r²SCAN gives Ga₅Al₂As₄Sb₃ (R3m, No. 160) (remark: without LO-TO splitting) a highest-frequency Γ mode without LO–TO splitting of 371 cm^-1.

PET-OMAD-S (machine-learned potential) predicts that GaAl₇N₄As₄ (R3m, No. 160) has a Hill shear modulus of 24.92 GPa, a polycrystalline Young's modulus (Hill) of 69.04 GPa, a C11 of 129.7 GPa, a C12 of 78.20 GPa, a C13 of 70.37 GPa and a C33 of 226.2 GPa.

GGA-PBEsol predicts that Ga2AlPN2 (Imm2) has a V/N of 13.8 Å^3/atom.

BEEF-vdW gives PdAgO2 (Pmmm) (+2% biaxial strain in the (001) plane, other dimensions held) a theoretical energy band gap of 0.00 eV.

GGA-PBEsol predicts that rutile VO₂ (P4₂/mnm, No. 136) (+1.5% (110) biaxial strain) has a N(E) within ~0.2 eV of EF of 0.519 states/eV per atom, an electron spin polarization in an energy window around EF of 92.13 %, a largest on-site spin moment of 0.900 Bohr magnetons, a strain energy of 8.016 meV atom⁻¹ and an average of the two in-plane principal stresses (tension taken as positive) of 8.579 GPa.

vdW-DF3-opt2 gives rhombohedral Se (R3̄, No. 148) (under 2 GPa) a theoretical energy band gap of 0.72 eV. Experiment gives Se (rhombohedral (Se6 rings), R-3) at ambient pressure a band gap of 1.9 eV.

r²SCAN predicts that Ta₄GeP₃ (C2, No. 5) has a V/N of 16.2 Å^3/atom.

GGA-PBEsol gives Rh3PtGa2 (P2/m) (+3% biaxial strain in the (001) plane, other dimensions held) a lowest optical-branch frequency at the BZ center (negative for an imaginary mode) of 57.99 cm^-1.

DFT-LDA predicts that lead sulfide (PbS) (P2₁/m, No. 11) (remark: without LO-TO splitting) has a highest-frequency Γ mode without LO–TO splitting of 258 cm^-1. As measured, PbS (Fm-3m) has a highest zone-centre phonon of 65 cm⁻¹ (at 300 K).

optB88-vdW gives RbIF₆ (R3̄m, No. 166) a V/N of 17.3 Å^3/atom.

PET-MAD-S 1.6 (machine-learned potential) predicts that Sr2Ca4TeSe4S (C2) has an E_form of -2.28 eV per atom.

rigid-ion Morse (force field) gives ordered Mg₀.₅Zn₀.₅O (P6₃mc, No. 186) (under 6 GPa) a V/N of 11.4 Å^3/atom.

M06-SX predicts that Al2HfN2 (R-3m) (on the lattice of Sc2HfN2) has a theoretical energy band gap of 0.00 eV.

r²SCAN gives rutile SnO₂ (P4₂/mnm, No. 136) (-3% strain along [001], no Poisson relaxation) a nearest-neighbor distance averaged over all atoms of 2.040 Å, a minimum distance from Sn to its nearest neighbors of 2.040 Å and a longest Sn–neighbour distance in the first coordination sphere of 2.051 Å.

HSE predicts that yttrium gallium nitride (Y₄Ga₂N) (I4/mmm, No. 139) has a N(E) within ~0.2 eV of EF of 0.379 states/eV per atom.

r²SCAN predicts that Ta3VPt4 (I4/mmm) has a V/N of 15.6 Å^3/atom.

r2SCAN+D3(BJ)-ATM gives Rb₂SeCl₄IBr (I4mm, No. 107) (shear strain of +2.25% between the [100] and [001] directions) an average ε∞ of 3.833 and a long-wavelength index of refraction (isotropic average) of 1.958.

PBEsol+DMFT predicts that RbMoTeO6 (P312) (-0.5% uniaxial strain along [0001]) has a max. long-lived d moment (PM state) of 0.374 Bohr magnetons, a highest instantaneous on-site magnetic moment of the d electrons of 1.594 Bohr magnetons and a quasiparticle mass enhancement 1/Z of 1.583.

HLE17 gives zirconium palladium oxide (ZrPd₂O₆) (P3̄1m, No. 162) (-1% axial strain in the [11̄00] direction) a theoretical direct band gap of 1.267 eV.

r2SCAN+D3(BJ) gives CdNSe₃ (R3̄, No. 148) (remark: without LO-TO splitting) a highest-frequency Γ mode without LO–TO splitting of 676 cm^-1.

PET-OMat-S (machine-learned potential) gives Cd4Zn2SSe5 (P3m1) (remark: without LO-TO splitting) a highest-frequency Γ mode without LO–TO splitting of 292 cm^-1.

LDA (VWN) gives RbMgTlF4 (I4mm) a theoretical energy band gap of 4.07 eV.

rVV10 predicts that MnCo3Ga4 (P4/mmm) has a total magnetic moment per atom of 0.30 Bohr magnetons per atom.

mTASK gives niobium osmium arsenide (NbOsAs) (F4̄3m, No. 216) a conduction-band effective mass of 0.30 m_e.

HSE gives Ge₂Si₃C₂ (R3m, No. 160) (under 6 GPa) a V/N of 14.2 Å^3/atom.

rVV10 predicts that NbMo₃S₂Se₆ (P3m1, No. 156) (remark: without LO-TO splitting) has a highest-frequency Γ mode without LO–TO splitting of 401 cm^-1.

HSE predicts that indium gallium arsenide (InGa₅As₆) (P3m1, No. 156) has a conduction-band effective mass of 0.06 m_e.

DFT-LDA predicts that vanadium manganese arsenide (VMnAs) (P4/nmm, No. 129) has a N(E) within ~0.4 eV of EF of 0.778 states/eV per atom and a largest on-site spin moment of 3.116 Bohr magnetons.

GGA-PBEsol predicts that TaPt (P4/nmm) (-3% biaxial strain in the (100) plane) has a V/N of 16.1 Å^3/atom.

GGA-PBEsol predicts that barium beryllium antimonide (BaBe₂Sb₂) (I4/mmm, No. 139) has a V/N of 23.5 Å^3/atom.

SevenNet-l3i5 (machine-learned potential) gives AlPdNiIn (F-43m) a lowest optical-branch frequency at the BZ center (negative for an imaginary mode) of 94.90 cm^-1.

HSE predicts that In2Al3N5 (I-4m2) has a theoretical energy band gap of 2.25 eV.